DFT results

Compound; Space group; Case; lab value; Functional; Remark; Result
Hf3Nb3SnSb; R3; -; -; GGA-PBE; doubtful: it includes the strain energy of another functional's geometry; energy of formation -0.19 eV/atom
TiNbO4; I-4m2; at 7.5 GPa; -; GGA-PBEsol; -; density of states at the Fermi level 0.635 states/eV per atom
breithauptite (NiSb); P63/mmc; +2% uniaxial strain along [0001], other dimensions held; -; r²SCAN; -; lowest optical phonon at the zone centre (negative if imaginary) 128.8 cm⁻¹
Sn2GeSi4; R3m; (0001)-plane biaxial strain: +0.5%; -; GGA-PBE; -; computed band gap 0.00 eV
Sb2TaNbS8; -; 2D form; -; GGA-PBE; -; work function 5.46 eV
strontium stannate (SrSnO3); Cmcm; P = 7.5 GPa; SrSnO3 (Pnma): optical gap = 3.88 eV (298 K, direct allowed transition, undoped, UV-visible absorption); GGA-PBE; -; computed band gap 2.01 eV
Al2Ga6Te3Se3S2; Pm; P = 3 GPa; -; r²SCAN+D3(BJ); -; volume 24.0 Å³/atom
InAlPSb; Pmm2; shear strain of +4.5% between the [010] and [100] directions; -; MACE-MPA-0 (machine-learned potential); -; "energy relative to the unstrained cell 2.904 meV/atom; shear stress 0.756 GPa"
Al2B4N3Sb3; P3m1; -; -; PBE+rVV10L; doubtful: it includes the strain energy of another functional's geometry; energy of formation 0.44 eV/atom
polar orthorhombic zirconia; -; -; "a = 5.26, b = 5.068, c = 5.077 Å (diffraction, on the paper's own axes); ZrO2 (phase not stated): density = 6.1 g/cm³ (structural zirconia ceramic)"; GGA-PBEsol; -; "lattice constant a 5.258 Å; lattice constant b 5.054 Å; lattice constant c 5.073 Å; density 6.070 g/cm³; mean distance to the nearest neighbour 2.068 Å; shortest distance from Zr to another atom 2.037 Å"
Mn2SeTe; P-6m2; biaxially strained by +2.4% in the (0001) plane, cell otherwise fixed; -; GGA-PBEsol; -; largest spin moment on one atom 4.054 μB
Ca2WMoO8; C2; +0.5% biaxial strain in the (010) plane; -; GGA-PBE; -; "lattice constant a 11.50 Å; lattice constant b 6.513 Å; lattice constant c 4.996 Å; density 4.721 g/cm³; mean distance to the nearest neighbour 1.913 Å; shortest distance from O to its first shell of neighbours 1.760 Å"